DFT results

[PET-OMat-S (machine-learned potential)] BaCoS2O8 in C2/m: V/N = 15 Å³ per atom
[HSE06] Ni₅Pd₄ in I4/mmm: V/N = 13 Å³ per atom
[optB88-vdW] Ge₂Hf₂Ti in P4/mbm: V/N = 18 Å³ per atom
[HSE06] K2Cd2F2Br3Cl in Pm: V/N = 29 Å³ per atom
[r2SCAN] AsLi₂PSr₂ in Pmc2₁: V/N = 23 Å³ per atom
[MACE-MPA-0 (machine-learned potential)] IrLi₄O₅ in I4/m: V/N = 9 Å³ per atom
[PET-OMat-S (machine-learned potential)] TaPd2Zn in P4/mmm: V/N = 15 Å³ per atom
[PBEsol] vacancy-ordered double perovskite Rb2ZrCl6 in Fm-3m: V/N = 29 Å³ per atom; vs experiment: volume 29.29 Å³/atom (diffraction)